DFT results

Calculations on MoCrN2 (P-3m1, #164) with r2SCAN (remark: doubtful: it includes the strain energy of another functional's geometry) yield a formation enthalpy of -0.47 eV/atom.

With HSE06, we obtain for a sheet of SnSSe (+2% biaxial strain in its plane) a calculated minimum direct band gap of 2.192 eV.

With PBEsol, we obtain for ScYSi2O7 (C2/c, #15) (C2 order with 33% unlike pairs) an energy measured from that of the C2 ordering with an unlike-pair fraction of 100% of 18.51 meV/atom.

Calculations on AlInN2 (P-6m2, #187) with LDA yield a lattice parameter along the a axis of 3.522 angstrom, a c lattice constant of 4.557 angstrom, a crystal density of 5.758 g/cc and an average nearest-neighbor distance ⟨d_NN⟩ of 2.034 angstrom.

With GFN1-xTB (tight binding), we obtain for MoSeS (P-3m1, #164) (-0.8% biaxial strain in the (0001) plane) (remark: doubtful: it relaxed to a cell whose proportions differ from the given one's by over 8%) an electron effective mass m* of 0.80 m₀.

Calculations on TiSnPb2O6 (P4mm, #99) with MACE-MPA-0 (machine-learned potential) yield a ΔE relative to P21/c of -6.08 meV/atom.

Calculations on Cr3Re (P4/mmm) with PET-OMat-S (machine-learned potential) yield a Voigt–Reuss–Hill shear modulus of 123.6 GPa, a Young's modulus (Voigt–Reuss–Hill average) of 318.6 GPa, a second-order elastic constant C11 of 413.2 GPa, a second-order elastic constant C12 of 175.3 GPa, a second-order elastic constant C13 of 163.3 GPa and a second-order elastic constant C33 of 440.5 GPa.

Calculations on Li8GeO6 (R-3, #148) (+0.8% biaxial strain in the (0001) plane) with PET-OMat-S+D3(BJ) (machine-learned potential) yield a cell volume per atom of 8.0 Å3/atom. In experiments on unstrained Li8GeO6 (P63cm), the volume is 9.37 Å³/atom (diffraction).

With PBEsol, we obtain for SnZrCo2H6 (Amm2, #38) a density of states within about 0.2 eV of the Fermi energy of 0.489 states/eV per atom, a spin polarisation in the vicinity of the Fermi level of -7.84 % and a max. atomic spin moment m_s of 0.333 Bohr magnetons.

Calculations on AlInO3 (R32, #155) with PBE yield a cell volume per atom of 10.9 Å3/atom.

Calculations on NbSiC2 (P3m1, #156) with PET-OMAD-S (machine-learned potential) yield a cell volume per atom of 12.2 Å3/atom.

Calculations on Ru2SrBaO6 (Imm2, #44) with revPBE yield a magnetic moment of 0.37 μB per atom.

Calculations on BCT-ZnO with GW (G₀W₀@PBE) yield a calculated energy gap of 1.90 eV. In experiments on ZnO (P63mc), the band gap is 3.37 eV (powder, 10 K, photoluminescence).

Calculations on half-Heusler PtMnSb with AM05 yield a lowest ω_opt(Γ) (< 0 if imaginary) of 169.3 cm^-1.

With PBEsol, we obtain for AlTiO3 (P6_3/mmc, #194) a formation enthalpy of -2.83 eV/atom.

Calculations on Zr3HfO8 (P4/mmm) (at 4.5 GPa) with LDA yield an electron effective mass m* of 0.73 m₀.